Computed values

crystal & space group & method & incompressibility [GPa] & measured \\
\hline
PdCu$_{47}$Ge$_{6}$ (palladium copper germanide) & P1, No. 1 & DFT (r2SCAN) & 156 & - \\
BaAgP & P63/mmc & DFT (r2SCAN) & 56 & - \\
TlTaNb$_{12}$O$_{33}$ (thallium tantalum niobium oxide) & Pmmm, No. 47 & DFT (r2SCAN) & 74 & - \\
NaLa$_{7}$Zr$_{6}$N$_{14}$ (sodium lanthanum zirconium nitride) & R$\bar{3}$, No. 148 & DFT (r2SCAN) & 170 & - \\
Ta3Co6Ga2Al & Immm & DFT (r2SCAN) & 217 & - \\
Na$_{3}$V$_{4}$B$_{10}$F$_{2}$ & R$\bar{3}$m, No. 166 & DFT (r2SCAN) & 168 & - \\
Hf$_{2}$Zr$_{2}$MoC$_{5}$ (hafnium zirconium molybdenum carbide) & C2/m, No. 12 & DFT (r2SCAN) & 258 & - \\
Ba$_{2}$PdH$_{4}$ (barium palladium hydride) & Pnma, No. 62 & r2SCAN+rVV10 & 43 & - \\
CuMg3AlTe5 & C222 & r2SCAN+rVV10 & 45 & - \\
Os$_{3}$IrAl$_{5}$Si (osmium iridium aluminum silicide) & P4mm, No. 99 & DFT (PBEsol) & 224 & - \\
Sc$_{2}$TiN$_{3}$ (scandium titanium nitride) & C2/m, No. 12 & DFT (r2SCAN) & 240 & - \\
Rb3Ti8O17 & Cm & DFT (r2SCAN) & 114 & - \\
Pd2GaGe & P21 & DFT (r2SCAN) & 134 & - \\
CoAlSi (cobalt aluminum silicide) & F$\bar{4}$3m, No. 216 & DFT (r2SCAN) & 160 & - \\
LaBiTiO$_{6}$ (lanthanum bismuth titanium oxide) & P312, No. 149 & r2SCAN+rVV10 & 134 & - \\
SiN2 & Pa-3 & DFT (r2SCAN) & 351 & bulk modulus 354 GPa \\
Mg$_{2}$SiTe$_{4}$ & I$\bar{4}$, No. 82 & r2SCAN+rVV10 & 31 & - \\
MgNiSiO4 & Imma & r2SCAN+U & 208 & - \\
BaB2O4 & Pbcn & r2SCAN+rVV10 & 68 & BaB2O4 (phase not stated): bulk modulus 60.6 GPa \\
NbNF & P4/mmm, No. 123 & DFT (r2SCAN) & 237 & - \\
intermetallic SrPdCu & Imma, No. 74 & r2SCAN+rVV10 & 79 & - \\
CsAc3Sb2Te2 & R-3m & r2SCAN+rVV10 & 36 & - \\
SnSeS & P3m1, No. 156 & DFT (r2SCAN) & 24 & - \\
MnFe$_{5}$Si$_{4}$ (manganese iron silicide) & C2/m, No. 12 & DFT (r2SCAN) & 250 & - \\
La2ScZrN4 & Imma & DFT (r2SCAN) & 175 & - \\
intermetallic Ti$_{4}$Ta$_{5}$W$_{4}$Al$_{3}$ & Fm$\bar{3}$m, No. 225 & DFT (PBEsol) & 187 & - \\
Hg$_{2}$CdZnS$_{4}$ (mercury cadmium zinc sulfide) & P$\bar{4}$, No. 81 & DFT (r2SCAN) & 62 & - \\
Y$_{3}$Ge$_{2}$ (yttrium germanide) & R$\bar{3}$, No. 148 & DFT (PBEsol) & 68 & - \\
Hf7Te8 & P4mm & r2SCAN+D4 & 42 & - \\
intermetallic TaReBe & Cmcm, No. 63 & DFT (r2SCAN) & 248 & - \\
magnesium aluminum oxide & P3m1, No. 156 & DFT (r2SCAN) & 196 & MgAl2O4 (spinel, Fd-3m): bulk modulus 192 GPa (single crystal, 300 K, high-pressure single-crystal X-ray diffraction) \\
MgHf$_{3}$N (magnesium hafnium nitride) & Cmcm, No. 63 & DFT (r2SCAN) & 123 & - \\